When CuMoO4-III (P-1) (-4.5% biaxial strain in the (010) plane) is calculated with HSE12 (remark: not the ground state), the volume is 11 Å3/atom. Experiment gives unstrained CuMoO4 (P-1) a volume of 11.13 Å³/atom (diffraction).
We ran HISS on intermetallic Nb2CrMn (Fm-3m, cubic) (+2% axial strain in the [001] direction) and found that its volume is 14 Å3/atom.